DFT results

PBE run on Si₂GeSn (No. 115) finished: cell parameter a = 4.125 Å, lattice constant c = 5.852 Å
PBEsol+D3 run on alpha-SnO (P4/nmm), sheet, 4 layers finished: conduction band minimum below the vacuum level = 3.9 eV; vs measured: SnO (P4/nmm): electron affinity = 3.8 eV (printed film about 4 nm thick, UPS)
PBEsol run on HfO2 (Pca21), (010) surface, 15.0 Å film finished: conduction band minimum below the vacuum level = 3.4 eV; vs measured: HfO2 (phase not stated): electron affinity = 2.5 eV
MS2 run on CaMnSi (No. 129) finished: density of electronic states g(E) within roughly 0.4 eV on either side of the Fermi level = 0.687 states/eV per atom, DOS spin polarization near E_F = -30.77 %, largest local spin magnetic moment μ_spin = 2.322 Bohr magnetons; vs measured: ordered moment = 2.84 μB (powder, for Mn, neutron diffraction)